1. La3Au3Bi4 in I-43d, at 0.5 GPa: PET-OMat-S (machine-learned potential) atomic volume 28.2 Å³/atom
2. C12H16Cl2AuN4O2 in No. 2, (001)-plane biaxial strain: +0.8%: rVV10 atomic volume 10.1 Å³/atom
3. ordered PbS0.75Te0.25 in No. 12, uniaxial strain ε = +0.75% along [100]: PBEsol atomic volume 27.5 Å³/atom
4. Ta4Au in Fmmm: EAM (force field) (remark: doubtful: it relaxed to a cell whose proportions differ from the given one's by over 8%) atomic volume 18.2 Å³/atom
5. Mo2C in Pnma: r²SCAN atomic volume 12.4 Å³/atom
6. AgCu2Sn4 in No. 166: PBEsol atomic volume 20.8 Å³/atom
7. Bi3AsS3 in No. 11: HSE06 atomic volume 28.3 Å³/atom
8. Pt5AgSi in No. 123: r2SCAN+SOC atomic volume 15.6 Å³/atom
9. Ti4Co3 in No. 148: PET-OMat-S (machine-learned potential) atomic volume 13.6 Å³/atom
10. TaVAl6 in Cmmm, +2% biaxial strain in the (010) plane: PBEsol atomic volume 15.6 Å³/atom
11. C20H18 in No. 5, (001)-plane biaxial strain: +1.2%: r2SCAN+rVV10 atomic volume 8.7 Å³/atom [experimental value: unstrained C20H18 (C2): volume 9.16 Å³/atom (130 K, diffraction)]
12. Ruddlesden-Popper Ba2SnO4: r2SCAN+SOC atomic volume 16.4 Å³/atom [experimental value: volume 16.17 Å³/atom (diffraction)]